First-principles data

Ba₂PdS₂F₂ in Cmcm, orthorhombic by r2SCAN+rVV10 -> average volume per atom 22.7 Å3/atom
Ba3In2O6 in R-3c by hybrid DFT (HSE06) -> average volume per atom 16.6 Å3/atom; vs experiment: Ba3In2O6 (I4/mmm): volume 17.33 Å³/atom (diffraction)
MgFeRu₃Os₂Al₂Si₇ in P1̄, triclinic by r2SCAN+rVV10 -> average volume per atom 13.7 Å3/atom
Zr5PtSb3 in P63/mcm by DFT (r2SCAN) -> average volume per atom 21.3 Å3/atom
Hg₂ZnBeS₄ in I4̄, tetragonal by DFT (r2SCAN) -> average volume per atom 20.8 Å3/atom
Co₂Ta₄Se₁₃ in C2/m, monoclinic by r2SCAN+rVV10 -> average volume per atom 21.9 Å3/atom
Na₅InC₁₂(BH₄)₂ in P3m1, trigonal by r2SCAN+rVV10 -> average volume per atom 11.1 Å3/atom
Ti₄Sn₁₁TeO₃₂ in Fmmm, orthorhombic by r2SCANh -> average volume per atom 11.7 Å3/atom
MgCd₂BeS₄ in I4̄, tetragonal by hybrid DFT (HSE06) -> average volume per atom 21.4 Å3/atom
Rh₃Al₂S in I4/mmm, tetragonal by DFT (r2SCAN) -> average volume per atom 15.3 Å3/atom
Ru₃Nb₅O₁₆ in P4̄2₁m, tetragonal by DFT (r2SCAN) -> average volume per atom 11.3 Å3/atom
In₄Bi₃Te in P4mm, tetragonal by r2SCAN+rVV10 -> average volume per atom 30.9 Å3/atom
Cr2Mo3O12 in R-3 by r2SCAN+U -> average volume per atom 16.7 Å3/atom
ZrAs₂ (zirconium diarsenide) in P3̄m1, trigonal by DFT (r2SCAN) -> average volume per atom 22.7 Å3/atom; vs experiment: ZrAs2 (Pnma): volume 18.87 Å³/atom (diffraction)
CaMg(CO₃)₂ (calcium magnesium carbonate) in Pnnm, orthorhombic by DFT (r2SCAN) -> average volume per atom 11.2 Å3/atom; vs experiment: CaMg(CO3)2 (R-3): volume 10.67 Å³/atom (diffraction)
ScAl3N4 in Pm-3m by hybrid DFT (HSE06) -> average volume per atom 9.1 Å3/atom
LaTaO₄ (lanthanum tantalate) in I4₁/amd, tetragonal by DFT (r2SCAN) -> average volume per atom 16.6 Å3/atom; vs experiment: LaTaO4 (Cmc21): volume 13.61 Å³/atom (diffraction)
Cs2MgI4 in I4/mmm by r2SCAN+rVV10 -> average volume per atom 45.0 Å3/atom
CrTiO₃ in P1̄, triclinic by r2SCAN+U -> average volume per atom 10.3 Å3/atom
pyrostilpnite silver thioantimonite by DFT (r2SCAN) -> average volume per atom 22.2 Å3/atom; vs experiment: volume 21.49 Å³/atom (diffraction)
LaIr in I4₁md, tetragonal by DFT (r2SCAN) -> average volume per atom 25.3 Å3/atom
LiNd₃CuSn(SO₄)₄(TeO₃)₄ in P1, triclinic by r2SCAN+U -> average volume per atom 13.8 Å3/atom
Ta5W17SiSb in I4mm by DFT (r2SCAN) -> average volume per atom 16.8 Å3/atom
Cs2MgBr2Cl2 in I4/mmm by r2SCAN+rVV10 -> average volume per atom 34.0 Å3/atom
PdAu₂ in Immm, orthorhombic by DFT (r2SCAN) -> average volume per atom 16.6 Å3/atom
SrO₂ (strontium peroxide) in I4₁/acd, tetragonal by DFT (r2SCAN) -> average volume per atom 14.2 Å3/atom; vs experiment: SrO2 (I4/mmm): volume 13.76 Å³/atom (diffraction)
KLiTiSiO₅ in P4/nmm, tetragonal by DFT (r2SCAN) -> average volume per atom 12.0 Å3/atom
TiZn₂Al in P4/mmm, tetragonal by DFT (r2SCAN) -> average volume per atom 14.8 Å3/atom
Na₂Ba(O₂)(SO₄) in Cmc2₁, orthorhombic by r2SCAN+rVV10 -> average volume per atom 14.0 Å3/atom
ordered Ta₀.₅Nb₀.₅N in Pmm2, orthorhombic by DFT (r2SCAN) -> average volume per atom 10.8 Å3/atom
BaRuO4 in Pnma by DFT (r2SCAN) -> average volume per atom 16.6 Å3/atom
SrSnNb₄O₁₂ in P1̄, triclinic by DFT (r2SCAN) -> average volume per atom 13.3 Å3/atom